Calculated properties

Calculations on In2Mg6O [P4/mmm] with DFT-HSE06 (remark: doubtful: the average over energy may be far from the value at the Fermi level itself, and can even change the other way) yield a DOS near E_F (about ±0.2 eV) of 0.262 states/eV per atom.

With HSE03, we obtain for AuLa2Sr [P4mm] a DOS near E_F (about ±0.2 eV) of 1.086 states/eV per atom.

With DFT-r2SCAN, we obtain for C2Lu3 [P-3m1] a DOS near E_F (about ±0.2 eV) of 0.387 states/eV per atom, a direction-averaged Drude plasma frequency of 2.073 eV, a Drude plasma frequency for light polarized in the basal plane of 2.460 eV, a Drude plasma energy ħω_p along the c axis of 0.888 eV, a directionally averaged resistivity–mean free path product of 33.70 10⁻¹⁶ Ω m² and a ρλ figure of merit for basal-plane transport of 24.18 10⁻¹⁶ Ω m².

Calculations on Al4CuRu [P3m1] with DFT (LDA) yield a DOS near E_F (about ±0.2 eV) of 0.548 states/eV per atom.

With DFT (LDA), we obtain for MgNbSb [P4/nmm] a DOS near E_F (about ±0.2 eV) of 0.872 states/eV per atom.

With DFT-r2SCAN, we obtain for AlSc2Si [Pmma] a DOS near E_F (about ±0.2 eV) of 0.708 states/eV per atom.

Calculations on MgRhZn [Imma] (lattice parameters set to MgAgZn values) with mBEEF yield a DOS near E_F (about ±0.2 eV) of 0.773 states/eV per atom.

With DFT-PBEsol, we obtain for α-Ti [P63/mmc] (+3.6% shear deformation between [0001] and [11-20]) a DOS near E_F (about ±0.2 eV) of 1.146 states/eV per atom, a mean magnitude of the group velocity on the Fermi surface of 2.624 10⁵ m/s, a direction-averaged Drude plasma frequency of 3.909 eV, a directionally averaged resistivity–mean free path product of 11.24 10⁻¹⁶ Ω m², an energy relative to the unstrained structure of 3.232 meV atom⁻¹ and a shear stress component of 1.574 GPa. Experiment gives unstrained Ti (P63/mmc) a plasma energy of 2.52 eV (Drude fit by eye to infrared optical constants).

With DFT-HSE06, we obtain for BaMnCoP2 [I-4m2] a DOS near E_F (about ±0.2 eV) of 0.304 states/eV per atom, a Voigt–Reuss–Hill shear modulus of 66.88 GPa, a modulus of elasticity (Hill average) of 163.0 GPa, a C11 of 234.2 GPa, a C12 of 42.97 GPa and a C13 of 55.62 GPa.

With WC, we obtain for Cr2Mn3Al [P4/mmm] (at 10 GPa) a DOS near E_F (about ±0.2 eV) of 0.659 states/eV per atom.

Calculations on Ni2Ge [P-62m] with WC yield a DOS near E_F (about ±0.2 eV) of 0.333 states/eV per atom.

With PBEsol+SOC, we obtain for OsSi2 [Fm-3m] a DOS near E_F (about ±0.2 eV) of 0.641 states/eV per atom.